At the PBEsol level, MgAlGaSe4 (P222) (1 + 1 superlattice) (remark: doubtful) shows a harmonic mean of the directional hole effective masses of 1.171 m_0.

At the PET-OMat-S (machine-learned potential) level, CsScCdS3 (Cmcm) shows a heat of formation of -1.32 eV per atom.

According to TASK, ZrNbMo2SiGe (Pm) (1 + 1 superlattice) has a theoretical Eg of 0.00 eV.

At the EAM (force field) level, TaNi2Al (Fm-3m) shows an aggregate compressional wave velocity VP of 4.098 km/s, a polycrystalline shear wave velocity of 1.690 km/s and an elastic Debye temperature θD of 237.9 K. When TaNi2Al (Fm-3m) is measured, the Debye temperature is 299 K (calorimetric, low-temperature specific heat).

According to LDA, Sr2H2O2ClBr (P3m1) has a theoretical Eg of 4.42 eV.

According to OFR2, Ta3Ru (Cmcm) (remark: doubtful: it includes the strain energy of another functional's geometry) has a heat of formation of -0.24 eV per atom.

According to r²SCAN, Sc6Ru4FeCo (Pmma) (2 + 2 superlattice) (remark: doubtful) has a mean atomic volume of 16.3 Å³/atom.

At the r²SCAN level, Ca2PN3 (Cmc21) shows a harmonic mean of the directional hole effective masses of 1.691 m_0 and a median optical transition energy E_med of 8.237 eV.

According to optB88-vdW, Lu2H2ClI3 (P3m1) (remark: doubtful) has an electron band mass of 0.80 m_0.

According to HSE06, Al2Ga2Se3STe2 (Cm) (1 + 1 superlattice) has a mean separation ⟨d⟩ between aluminum and its 4 closest neighbors of 2.433 angstrom and a mean separation ⟨d⟩ between gallium and its 4 closest neighbors of 2.471 angstrom.

At the PBEsol+DMFT level, HfFeIr2Co2Ga2 (P-4m2) shows a long-time d-shell moment in the paramagnet (maximum over sites) of 2.507 Bohr magnetons and a largest instantaneous d-shell moment m_inst of 2.735 Bohr magnetons.

At the PBEsol level, NbMo2Co3 (P-6m2) shows an average DOS within approximately ±0.4 eV of the Fermi level of 1.150 states/eV per atom, a spin polarization near the Fermi level of -10.92 % and a largest atomic spin magnetic moment of 0.589 Bohr magnetons.

According to r²SCAN, YGaGe2 (P4/mmm) has an a of 4.316 angstrom, a unit cell dimension c of 4.216 angstrom, a density ρ of 6.427 g/cc, a mean nearest-neighbour (NN) spacing of 3.017 angstrom and a mean separation ⟨d⟩ between germanium and its 12 closest neighbors of 3.028 angstrom.

At the SevenNet-0 (machine-learned potential) level, Nb3Rh (Pm-3n) shows a heat of formation of -0.28 eV per atom.

According to r²SCAN+D3(BJ), an atomically thin sheet of Te2As2S (two layers, turned 180°, Te over S) has an electron affinity (EA) of 3.93 eV.

At the optPBE-vdW level, Fe6AlCd (Pm-3) (1 + 1 superlattice) shows a mean atomic volume of 13.0 Å³/atom.

At the LDA level, Mn3Fe3Ge2 (Pmmm) (1 + 1 superlattice) shows an average DOS within approximately ±0.4 eV of the Fermi level of 1.055 states/eV per atom, a spin polarization near the Fermi level of 23.56 % and a largest atomic spin magnetic moment of 2.224 Bohr magnetons.

At the HSE03 level, MnCoN2 (P-4m2) (1 + 1 superlattice) shows a theoretical Eg of 0.00 eV.

According to PBEsol+SOC, Fe2RuRhPt2 (P4mm) (1 + 1 superlattice) (remark: not the ground state) has a magnetic moment of 0.80 Bohr magnetons per atom.

At the rev-vdW-DF2 level, an atomically thin sheet of SnAsSe3 shows a heat of formation of -0.17 eV per atom.

According to RPA@r²SCAN, ZrPtSSe3 (Cm) has a heat of formation of -0.96 eV per atom.

At the PBEsol level, ZnSiO3 (R3c) shows a harmonic mean of the directional hole effective masses of 1.989 m_0, a Hill-averaged shear modulus GH of 145.7 GPa, an aggregate Young's modulus Y (VRH) of 365.6 GPa, an elastic modulus C11 of 510.6 GPa, an elastic modulus C12 of 190.4 GPa and an elastic modulus C13 of 123.3 GPa.

According to PBEsol, Na2SrCaSb2 (P-4m2) (3 + 3 superlattice) (remark: doubtful) has an electron band mass of 0.61 m_0.

At the LDA level, MoPtSi (Pnma) (remark: doubtful: it includes the strain energy of another functional's geometry) shows a heat of formation of -0.53 eV per atom.

According to PBEsol, MgHf2C (R-3m) has a heat of formation of -0.53 eV per atom.

According to PET-MAD-S 1.6 (machine-learned potential), BaCaPt4Bi2Sb2 (P21/m) (2 + 2 superlattice) has a Hill-averaged shear modulus GH of 24.49 GPa, an aggregate Young's modulus Y (VRH) of 66.87 GPa, a Poisson's ratio νH in the Hill approximation of 0.365, an aggregate compressional wave velocity VP of 3.247 km/s, a polycrystalline shear wave velocity of 1.496 km/s and an elastic Debye temperature θD of 172.6 K.

At the LDA level, GeSeS (Pc) (1 + 1 superlattice) shows a harmonic mean of the directional hole effective masses of 0.553 m_0.

At the HSE06 level, TaV5 (P-3m1) shows an average DOS within approximately ±0.4 eV of the Fermi level of 1.199 states/eV per atom.

According to r²SCAN, Ca4Co3Ir3Pb2 (R-3m) (1 + 1 superlattice) has an average DOS within approximately ±0.4 eV of the Fermi level of 0.715 states/eV per atom, a spin polarization near the Fermi level of -25.80 % and a largest atomic spin magnetic moment of 1.706 Bohr magnetons.

At the HSE06 level, MgCoPtSi2 (C2/m) (1 + 1 superlattice) (remark: doubtful: it includes the strain energy of another functional's geometry) shows a heat of formation of -0.41 eV per atom.

At the SevenNet-l3i5 (machine-learned potential) level, NbVCr4 (F-43m) (1 + 1 superlattice) shows a bulk modulus B of 183 GPa.

At the PET-OMat-S+D3(BJ) (machine-learned potential) level, TiBrClI2 (Cmmm) (2 + 2 superlattice) shows a heat of formation of -1.30 eV per atom.